Computed values

B20 MnSi, +1% equibiaxial strain in (001); PW91; net magnetic moment μ 0.46 μB/atom [experiment: unstrained MnSi (P213): saturation moment per atom 0.2 μB (below Curie temperature)]
Zn5S4Se in I-4m2, (001) in-plane biaxial strain of +2.4%, no out-of-plane cell relaxation; Stillinger-Weber (force field); total energy per atom referenced to zero strain 12.02 meV atom⁻¹; average in-plane normal stress (+ tensile, − compressive) 3.810 GPa
rhombohedral BaTiO3 in R3m, +3% biaxial strain in the (0001) plane; PBEsol; lowest q = 0 optical phonon frequency ν_opt (minus sign if imaginary) 137.5 cm⁻¹; direction-averaged optical dielectric constant 5.606; static refractive index n(0) averaged over directions 2.368; extraordinary minus ordinary refractive index -0.171 [experiment: unstrained BaTiO3 (P4mm): electronic permittivity 5.76 (approximate, square of visible refractive index 2.4), refractive index 2.365 (at 546 nm), size of the birefringence 0.07 (single crystal)]
YSc5N6 in Pmmm; MACE-MPA-0 (machine-learned potential); lowest q = 0 optical phonon frequency ν_opt (minus sign if imaginary) 136.9 cm⁻¹
FeNiBP in Pm; PBEsol; shortest P–neighbor distance in the first coordination shell 1.969 Å; longest center-to-vertex distance in the P coordination polyhedron 2.350 Å
WTiSi4 in Cmme; PET-OMAD-S (machine-learned potential); lowest q = 0 optical phonon frequency ν_opt (minus sign if imaginary) 98.11 cm⁻¹
CsCl-type PdIn, -3% axial strain in the [110] direction; PBEsol; density 10.81 g/cm³; mean nearest-neighbour distance 2.787 Å; shortest In–neighbor distance in the first coordination shell 2.787 Å; longest center-to-vertex distance in the In coordination polyhedron 2.826 Å; avg. transverse strain ε_T 1.306 %
Nb2Ti3N5 in I4/mmm, uniaxial ε_[100] = +3%, ε_⊥ = 0; LDA; DOS near E_F (about ±0.2 eV) 0.451 states/eV per atom; total energy per atom referenced to zero strain 14.90 meV atom⁻¹; tension-positive uniaxial stress 15.57 GPa
SrSnZr2O6 in P4/mmm; r2SCAN; formation energy from the elements -3.01 eV per atom
orthorhombic Ca2Si in Pnma; PET-OMAD-S (machine-learned potential); mean atomic volume 26.5 Å³ per atom
Sn2GeSi in P-4m2, -0.5% equibiaxial strain in (001); PET-OMat-S (machine-learned potential); lowest q = 0 optical phonon frequency ν_opt (minus sign if imaginary) 54.74 cm⁻¹
hexagonal close-packed La, starting from hexagonal close packing; PBEsol; DOS near E_F (about ±0.2 eV) 1.829 states/eV per atom; average Fermi velocity 3.585 10⁵ m/s; Hill shear modulus 13.03 GPa; VRH Young's modulus 33.67 GPa; elastic stiffness coefficient c11 47.61 GPa; elastic stiffness coefficient c12 10.63 GPa [experiment: La (dhcp, P63/mmc): shear modulus 14.9 GPa; La (hcp, P63/mmc): Young's modulus 38.4 GPa]
Sn2STe, two-dimensional (2D) nanosheet, both in-plane lattice constants changed by +4%; PBEsol; E_vac − E_VBM 4.59 eV
tausonite (SrTiO3); GW (G0W0 from LDA); calculated bandgap energy 3.47 eV [experiment: band gap 3.2 eV (bulk)]
Cs2CdHgF6 in Fm-3m; PBE; calculated bandgap energy 1.75 eV
Mg3Ir in P63/mmc, +4.5% biaxial strain in the (0001) plane; PBEsol; length of lattice vector a 4.745 Å; c 8.066 Å; density 5.599 g/cm³; mean nearest-neighbour distance 2.662 Å; shortest Mg–neighbor distance in the first coordination shell 2.636 Å; longest center-to-vertex distance in the Mg coordination polyhedron 3.075 Å [experiment: unstrained Mg3Ir (P63/mmc): a = 4.549, c = 8.229 Å (diffraction)]
RuCo2Ni2Si10 in R3m, +1.2% equibiaxial strain in (0001); r2SCAN; DOS near E_F (about ±0.4 eV) 0.276 states/eV per atom
ZrMo3Fe3Si6 in Cmm2, external pressure of 5 GPa; PBE (remark: not the ground state); net magnetic moment μ 0.47 μB/atom
WCr3Al2C2 in P3m1; PET-OMat-S (machine-learned potential); B_0 176 GPa
SnSiC2 in R3m; SevenNet-l3i5 (machine-learned potential); B_0 158 GPa
WHfS4 in P-6m2, +1.6% biaxial strain in the (0001) plane; rev-vdW-DF2; lattice strain Δd/d_0 of the (0001) planes -0.589 %
TiTa2NbN4 in R3m, external pressure of 4 GPa; r2SCAN; mean atomic volume 10.3 Å³ per atom
VNb2CN2 in P-6m2; MACE-MPA-0 (machine-learned potential); elastic stiffness coefficient c44 68.76 GPa; ν_VRH 0.338; aggregate compressional wave velocity V_P 7.609 km/s; transverse acoustic velocity v_T in polycrystalline form 3.768 km/s; Debye characteristic temperature from elastic data 575.9 K
Cs2SnBr3I3 in R3m, +1% biaxial strain in the (11-20) plane; r2SCAN; lattice strain Δd/d_0 of the (11-20) planes -0.563 %
19H-SiC in P3m1; HSE06@PBE; calculated bandgap energy 2.91 eV [experiment: SiC (phase not stated): band gap 3.26 eV]
WMoSe4 in P-6m2, -1.6% equibiaxial strain in (0001); PBEsol; calculated minimum direct band gap 1.506 eV [experiment: unstrained WMoSe4 (alloy, P63/mmc): smallest direct gap 1.6 eV (80 K, reflectance)]
AlZrCN in P4/mmm, (001) in-plane biaxial strain of +1.5%, no out-of-plane cell relaxation; PET-OMAD-S (machine-learned potential) (remark: without LO-TO splitting); highest-frequency Γ mode without LO–TO splitting 570 cm⁻¹
CuBiBr2I2 in P2/m, external pressure of 6 GPa; vdW-DF-C09; m_e* 0.35 m_0
Cu3In in Pm-3m; PBE; DOS near E_F (about ±0.2 eV) 0.296 states/eV per atom; average Fermi velocity 11.50 10⁵ m/s
NbCu5 in P6_322; PET-MAD-S 1.6 (machine-learned potential); Hill shear modulus 51.05 GPa; VRH Young's modulus 138.0 GPa; elastic stiffness coefficient c11 250.9 GPa; elastic stiffness coefficient c12 143.5 GPa; elastic stiffness coefficient c13 86.51 GPa; elastic stiffness coefficient c33 266.6 GPa
NbW3Se6Te2 in Pm, +1.6% uniaxial strain along [010], other dimensions held; optB88-vdW; total energy per atom referenced to zero strain 2.734 meV atom⁻¹; tension-positive uniaxial stress 2.296 GPa
SnSi2O6 in C2, -3% axial strain in the [100] direction; rigid-ion Morse (force field); mean atomic volume 14.5 Å³ per atom